formula, symmetry, system, method, volume [Å³/atom], experiment
InSe, P63mc, -, PET-MAD-S 1.6 (machine-learned potential), 30.9, -
LiSi, Immm, -, CHGNet 0.3.0 (machine-learned potential), 20.1, "LiSi (I41/a): volume 15.70 Å³/atom (293 K, diffraction)"
SnSi6C7, "R3m, No. 160", uniaxial [0001] strain of -2.25%, DFT-PBEsol, 10.9, -
SrFeNO2, "P4/mmm, No. 123", at 7.5 gigapascals, DFT-PBEsol, 10.5, -
HfZrNb2O8, "Cm, No. 8", -, DFT-PBE, 13.9, -
ZrSi2N4, "Pm, No. 6", -, MACE-MPA-0 (machine-learned potential), 12.4, -
FeB-type TiSi, -, +3% (001) biaxial strain, DFT-PBEsol, 15.2, -
Mn3Co20B6, "Fm-3m, No. 225", -, DFT-PBE, 9.8, -